Computed values

RhAsS (P213) by HSE => calculated band gap 1.96 eV [measured: RhAsS (phase not stated): band gap = 1.2 eV]
orthorhombic ordered Mg0.5Zn0.5F2 (Cmmm) by r²SCAN => calculated band gap 5.77 eV
cubic ReTeSe (F-43m) by r²SCAN+rVV10 => calculated band gap 0.30 eV
rhombohedral platinum diselenide (R-3m) by DD-r²SCANH with spin-orbit coupling => calculated band gap 1.22 eV [measured: PtSe2 (1T, P-3m1): band gap = 0.62 eV (film, bilayer, scanning tunneling spectroscopy)]
α-germanium monosulfide by HSE => calculated band gap 0.93 eV [measured: band gap = 1.69 eV (orthorhombic layered, 80 K, optical absorption)]
tetragonal Li2Ti3Pd2AuIn3 (I-4m2) by HSEsol => calculated band gap 0.82 eV
Tl2MgTe2 (Ibam) by HSE => calculated band gap 1.74 eV
tetragonal ordered Ga0.5Al0.5Sb (P-4m2) by HSE => calculated band gap 1.10 eV
pyrite-type ruthenium ditelluride by HSE => calculated band gap 0.74 eV [measured: band gap = 0.39 eV (single crystal, optical absorption)]
MnSiP5 (Cm) by r²SCAN => calculated band gap 0.35 eV
tetragonal RbLaIn4I8 (I-4) by an optimally tuned hybrid with spin-orbit coupling => calculated band gap 3.29 eV
monoclinic tungsten diarsenide (C2/m), spin-restricted by HSE => calculated band gap 0.00 eV
triclinic NbSbF10 (P-1) by HSE => calculated band gap 6.97 eV
tetragonal Tl2In2Ga2Te9 (P-4) by HSE => calculated band gap 1.31 eV
triclinic La8LuSc5Al2O24 (P-1) by HSE => calculated band gap 5.85 eV
MgGeAs2 (I-42d) by HSE => calculated band gap 1.57 eV